1. cubic perovskite AlYO<sub>3</sub>, at 10 GPa: DFT-LDA theoretical minimum direct band gap 3.426 eV
2. PdCoFe (I4mm): DFT (PBE) total magnetic moment per atom 1.63 μB per atom
3. TiO2 (P6222): SevenNet-l3i5+D3(BJ) (machine-learned potential) cell volume per atom 19.9 Å^3/atom; vs expt.: TiO2 (P42/mnm): volume = 10.41 Å³/atom (diffraction)
4. VNb<sub>3</sub>Se<sub>8</sub> (P3m1): PBE+D3(BJ) theoretical energy gap 0.00 eV